At the LDA+SOC level, As2 Li2 Th1 (P-3m1) shows a calculated minimum direct band gap of 1.068 eV.
When TiO2 (anatase, I41/amd) is measured, the smallest direct gap is 3.5 eV. At the DFT (PBEsol) level, TiO2 (titanium dioxide) (Fd-3m) shows a calculated minimum direct band gap of 3.287 eV.
At the GW (G₀W₀@r2SCAN) level, F8 Sb1 Tl1 (Amm2) shows a calculated minimum direct band gap of 4.438 eV and a median energy of optical excitations of 13.74 eV.
According to vdW-DF-cx, β-yttrium disilicate (C2/m) (at 3 GPa) has a calculated minimum direct band gap of 4.930 eV.
Measurements on HfS3 (monoclinic ZrSe3-type, P21/m) find a smallest direct gap of 2.3 eV (nanostructure, UV-vis-NIR absorption). At the HSE06+D3 level, HfS3 (hafnium trisulfide) (P21/m) (+1.5% uniaxial strain along [100]) shows a calculated minimum direct band gap of 1.961 eV, a direction-averaged hole mass m_h (harmonic mean) of 0.713 mₑ, a strain energy E_s of 1.370 meV atom⁻¹ and a σ_uniaxial (tensile > 0) of 1.526 GPa.
At the HSE06 hybrid DFT level, Ge3Si (P21/m) (+1% biaxial strain in the (001) plane) shows a calculated minimum direct band gap of 0.512 eV.
At the r2SCAN+D3(BJ) level, Al4 C1 Cl6 O1 (R3m) shows a calculated minimum direct band gap of 2.784 eV.
At the GLLB-SC level, C2 Hg1 N2 Se2 (C2/m) (at 2 GPa) shows a calculated minimum direct band gap of 3.120 eV.
Experimentally, MgGeO3 (Pbca) has an optical gap of 5.68 eV (polycrystal, 295 K, diffuse reflectance). At the HSE06 hybrid DFT level, MgGeO3 (R32) shows a calculated minimum direct band gap of 5.125 eV.
According to HSE06 hybrid DFT, ordered Na0.5Li0.5PbCl3 (R3) has a calculated minimum direct band gap of 5.039 eV and a direction-averaged hole mass m_h (harmonic mean) of 1.549 mₑ.
In experiments on PbWO4 (I41/a), the optical gap is 4.3 eV (exciton peak from polarized reflectivity). According to LAK, PbWO4 (lead tungstate) (I41/amd) has a calculated minimum direct band gap of 4.114 eV.
As measured, Pb2ScNbO6 (alloy, Pm-3m) has a band gap of 3.2 eV (optical absorption edge). At the r2SCAN meta-GGA level, cubic lead scandium niobate (Fm-3m) shows a calculated minimum direct band gap of 3.069 eV.
As measured, BaTiO3 (P4mm) has a smallest direct gap of 3.13 eV (tetragonal, single crystal, 298 K, from k^2 extrapolation, optical absorption edge). At the HSE06 hybrid DFT level, tetragonal perovskite barium titanate shows a calculated minimum direct band gap of 3.692 eV.
At the HSE06+D3 level, Br4 C6 O6 Ru2 (C2/m) (+3.6% shear strain between [100] and [010]) shows a calculated minimum direct band gap of 3.584 eV, a strain energy E_s of 0.360 meV atom⁻¹ and a σ_shear of 0.158 GPa.
At the PBE0-1/3 level, Be2 Cd3 Se4 Te1 (Imm2) shows a calculated minimum direct band gap of 2.786 eV.
At the HSE06 hybrid DFT level, Li5PSe (P4/mmm) (on the lattice of Li5PS) shows a calculated minimum direct band gap of 2.841 eV and a direction-averaged hole mass m_h (harmonic mean) of 0.432 mₑ.